intermetallic AgIn₄ (P6̄m2) | r2SCAN (remark: doubtful) | DOS within ~0.2 eV of EF 0.325 states/eV per atom
Ni₃PdGeSi₃ (Pm) | PBE | DOS within ~0.2 eV of EF 0.318 states/eV per atom
HfZrS₂Se₂, two-dimensional crystal, with the lattice vectors of ZrPtS₂Se₂ | PBEsol | CBM depth below vacuum 5.34 eV
WO3 (Pm-3m) | RPBE | νH 0.265 | longitudinal wave speed cL in a polycrystal 7.668 km s⁻¹ | aggregate shear-wave velocity VS 4.334 km s⁻¹ | Debye characteristic temperature from elastic data 591.3 K [expt.: WO3 (phase not stated): Debye temperature = 380 K (1 to 55 K, calorimetric, heat capacity)]
hexagonal diamond Si (P63/mmc) | EDIP (force field) | lowest optical phonon frequency at Γ (imaginary shown as negative) 187.4 cm⁻¹
intermetallic LiZn (P4/mmm) | r2SCAN (remark: without LO-TO splitting) | maximum zone-center phonon frequency (no LO-TO splitting) 354 cm⁻¹
InGa2P3 (P3m1) | LDA | c33 167.6 GPa | c44 40.66 GPa | νH 0.262 | Vickers hardness (empirical model) 6.963 GPa | longitudinal wave speed cL in a polycrystal 5.643 km s⁻¹ | aggregate shear-wave velocity VS 3.205 km s⁻¹
Fe₃Co₅B₄ (iron cobalt boride) (Amm2), uniaxial strain ∥ [010]: +2% | PBE | d_max from Fe to its first coordination shell 2.740 Å | average strain perpendicular to the loading direction -0.632 %
Ba₂RuTaO₆ (barium ruthenium tantalum oxide) (P4/mmm) | MACE-MPA-0 (machine-learned potential) | lowest optical phonon frequency at Γ (imaginary shown as negative) 87.11 cm⁻¹
Ge4SSe3 (Pm) | PBE0 | calculated band gap 2.09 eV [expt.: GeS0.25Se0.75 (alloy, Pnma): band gap = 1.27 eV (nanostructure, diffuse reflectance)]
Ge₇Si₅ (Cm) | PBEsol (remark: doubtful) | electron effective mass m* 0.26 m_0
Hf₂ZrTiO₈ (hafnium zirconium titanium oxide) (P2), +1% isotropic strain within the (001) plane | PBEsol | d_max from Ti to its first coordination shell 2.005 Å | strain perpendicular to the (001) plane -1.299 %
W₂CGe (P6₃/mmc) | rSCAN | volume 13.2 Å³/atom
Ga₂NP (Cm), under uniaxial strain of +2% in the [100] direction, other dimensions fixed | PBEsol | DOS within ~0.4 eV of EF 0.026 states/eV per atom | total energy per atom referenced to zero strain 3.773 meV per atom | uniaxial stress σ (positive in tension) 3.996 GPa
AlAg₂BC₂ (P6̄m2), pressure: 2 GPa | PBEsol | volume 11.7 Å³/atom
Re₂S₂SeTe, two-dimensional crystal | r2SCAN | DOS within ~0.2 eV of EF 0.224 states/eV per atom
Mo₂S₃Se, two-dimensional crystal, -1.5% uniaxial strain along the shortest lattice vector | PET-OMat-S (machine-learned potential) | total energy per atom referenced to zero strain 2.418 meV per atom | 2D uniaxial stress σ (positive in tension) -1.766 N/m
KBiTi₂O₆ (potassium bismuth titanium oxide) (Pmm2) | r2SCAN | calculated band gap 3.08 eV [expt.: K0.5Bi0.5TiO3 (alloy, P4mm): optical gap = 3.01 eV (ceramic, direct, UV-visible)]
GaAlSb2 (R3m) | PET-OMat-S (machine-learned potential) | volume 30.1 Å³/atom
Ti₂RuIrO₈ (titanium ruthenium iridium oxide) (Cmm2), uniaxial strain ∥ [010]: -3% | LDA | DOS within ~0.4 eV of EF 0.443 states/eV per atom | maximum local spin moment 0.000 Bohr magnetons
Ta₂PdS₆ (tantalum palladium sulfide) (C2/m) | PBE+D3(BJ) | DOS within ~0.2 eV of EF 0.137 states/eV per atom
Ta (Im3̄m) | PBE | DOS within ~0.2 eV of EF 1.352 states/eV per atom | mean Fermi velocity ⟨vF⟩ 5.867 10⁵ m/s | free-carrier plasma energy averaged over all directions 8.725 eV | orientation-averaged ρλ product 4.285 10⁻¹⁶ Ω m² [expt.: plasma energy = 6.2 eV]
Ti₂Nb₃VN₆ (titanium niobium vanadium nitride) (Cm), -3% isotropic strain within the (001) plane | r2SCAN | DOS within ~0.4 eV of EF 0.407 states/eV per atom
Ba2FeWO6 (Fm-3m), +2% biaxial strain in the (001) plane, other dimensions held | PBEsol | DOS within ~0.2 eV of EF 0.268 states/eV per atom | spin polarisation near the Fermi level -100 % | maximum local spin moment 3.653 Bohr magnetons | total energy per atom referenced to zero strain 9.491 meV per atom | average in-plane normal stress (+ tensile, − compressive) 5.725 GPa [expt.: unstrained Ba2FeWO6 (I4/m): ordered moment = 3.49 μB (for Fe, 10 K, neutron powder diffraction)]
AlBiSe₂Te (R3m) | PET-MAD-S 1.6+D3(BJ) (machine-learned potential) | formation energy -0.51 eV atom⁻¹
Ti₅NbN₆ (titanium niobium nitride) (P3̄m1), uniaxial strain ∥ [11̄00]: +2.25% | GFN1-xTB (tight binding) | total energy per atom referenced to zero strain 4.466 meV per atom | uniaxial stress σ (positive in tension) 6.575 GPa
GeSnO3 (Amm2) | PBEsol | volume 13.2 Å³/atom
Mg₄Bi₂O₉ (magnesium bismuth oxide) (P3̄c1) | HSE06 | calculated band gap 2.55 eV
intermetallic NbWMo₂ (Fm3̄m) | PBEsol (remark: without LO-TO splitting) | maximum zone-center phonon frequency (no LO-TO splitting) 251 cm⁻¹
Ga3PAsSb (Imm2), -1.2% uniaxial strain along [001] | PBEsol | volume 23.5 Å³/atom
Hf₂Ba₂O₅S (I4/mmm) | SevenNet-0 (machine-learned potential) | lowest optical phonon frequency at Γ (imaginary shown as negative) -66.06 cm⁻¹
intermetallic Pt₂Ni₃ (I4/mmm) | LDA | calculated band gap 0.00 eV